DFT results

With PBE+U, we obtain for cubic NaEu4B3N6 in Im-3m, no. 229 an a-axis lattice constant of 7.551 Å.
With TPSS, we obtain for monoclinic Mg2GeSiO6 in Cc, no. 9 a theoretical minimum direct band gap of 4.044 eV.
With DFT (PBE), we obtain for hexagonal NbMoCo6 in P-6m2, no. 187 a formation energy of -0.1 eV atom⁻¹.
With DFT-LDA, we obtain for Fe3CoPdNi in P4mm a cell volume per atom of 11 A^3/atom.
Calculations on cubic MgAg2Al in Fm-3m, no. 225 with DFT (PBEsol) yield a cell volume per atom of 17 A^3/atom.
Calculations on rhombohedral ZnCdSn2O6 in R3, no. 146 with PBE+D3(BJ) yield a hole conductivity effective mass (directional harmonic mean) of 2.641 m₀.
With HSE06@PBE, we obtain for trigonal ordered WS0.25Se1.75 in P3m1, no. 156 a theoretical VBM–CBM gap of 1.2 eV.
Experimentally, Ni2In3 (P-3m1) has a = 4.39 Å (experimental value quoted from a crystallographic compilation). Calculations on trigonal Ni2In3 in P-3m1, no. 164 with DFT (PBE) yield an a-axis lattice constant of 4.432 Å, a c-axis lattice parameter of 5.371 Å, a density ρ of 8.395 g/cm3 and an avg. NN distance rNN of 2.661 Å.